Computed values

| Formula | Symmetry | Case | measured | Method | Remark | Result |
|---|---|---|---|---|---|---|
| Y2SiTe | I4_1/amd | - | - | HSE | - | formation energy -1.2 eV per atom |
| Ba3InO | Imma | - | - | r²SCAN | - | magnetic moment 0.2 μB per atom |
| InSiS3 | R-3 | - | - | r²SCAN | - | shear modulus 16 GPa; Young's modulus 40 GPa |
| TiVPbC | P-3m1 | - | - | GGA-PBEsol | - | logarithmic mean energy of the phonons that couple 25.9 meV; London penetration depth without defects 54 nm; coherence length without defects 2419 nm; product of λ and the phonons' mean square energy 464 meV² |
| Zr6AgIn | Pm-3 | - | - | r²SCAN | - | logarithmic mean energy of the phonons that couple in r2SCAN 14.7 meV; London penetration depth without defects in r2SCAN 73 nm; coherence length without defects in r2SCAN 243 nm; spread of the superconducting gap over the Fermi surface in r2SCAN 35 %; product of λ and the phonons' mean square energy in r2SCAN 131 meV² |
| ScVO2(SeO3)2 | P2_1/c | temperature: 900, carriers: electrons, doping: 19 | - | AMSET, without screening, in r2SCAN with spin-orbit coupling | - | Seebeck coefficient with 10¹⁹ electrons per cm³ at 900 K by AMSET -586 μV/K |
| Tm4PdTl | F-43m | - | - | r²SCAN | 4f moments left out | largest atomic moment 0.02 μB; magnetisation 0.01 T; size of the spin polarisation at Fermi level 1 % |
| Sr3Zn3In2 | Cmcm | - | - | r²SCAN | - | magnetic moment 0.0 μB per atom |
| RbHfTe2 | R-3m | spin-restricted | - | r²SCAN | - | shear modulus 22 GPa; Young's modulus 55.4 GPa |
| K2CuSb | Cmcm | - | - | r²SCAN | - | volume 32 Å³ per atom |
| WO3 | P2_1/c | - | WO3 (P4/nmm): volume 13.83 Å³/atom (diffraction) | r2SCAN+rVV10 | - | volume 13 Å³ per atom |
| Sc3MgRu2 | P4/mmm | - | - | GGA-PBEsol | - | shear modulus 44 GPa; Young's modulus 112 GPa |
| Sc2CoIn8 | P4/mmm | (112) surface plane, spin-restricted | - | r²SCAN | - | work function 4.1 eV |
| Sr4As2O | I4/mmm | - | - | r²SCAN | - | static dielectric constant 37 |
| Nb2S | P4/nmm | spin-orbit: if heavy | - | r2SCAN with the coupling to phonons | - | Sommerfeld coefficient γ in r2SCAN, with any correction for spin-orbit coupling 8.12 mJ/(mol K²) |
| sulvanite-type Cu3VTe4 | P-43m | temperature: 600, carriers: electrons, doping: 19 | - | phonons at Γ and the response to a field (r2SCAN+rVV10) | - | static permittivity, as AMSET was given it 11.4; polar phonon's effective energy 13 meV |
| Tb2MgGe2 | P4/mbm | - | - | r²SCAN | - | shear modulus 61 GPa; Young's modulus 145 GPa |
| Fe5Al6 | Immm | (123) surface plane | - | r2SCAN+rVV10 | - | work function 4.7 eV |
| TiSCl | Pmmn | - | - | r2SCAN+rVV10 | - | largest atomic moment 0.52 μB; magnetisation 0.00 T; size of the spin polarisation at Fermi level 0.00 %; lead of parallel spins over the best other order -13 meV per magnetic atom |
| Zn4SeS3 | R3m | - | - | HSE | - | calculated least direct gap 2.78 eV |
| Ca2GeS4 | Pnma | - | - | HSE06 with spin-orbit coupling where it matters, averaged at 300 K, over all directions | - | mean hole mass in HSE06 1.89 mₑ |
| V8O | P42/mnm | - | - | r²SCAN | - | formation energy -0.6 eV per atom |
| Zr5Al3 | I4/mcm | (110) surface plane | - | r²SCAN | - | surface energy 1.8 J/m² |
| MgAl2Ge2O8 | P-1 | - | - | HSE | - | calculated band gap 5.6 eV |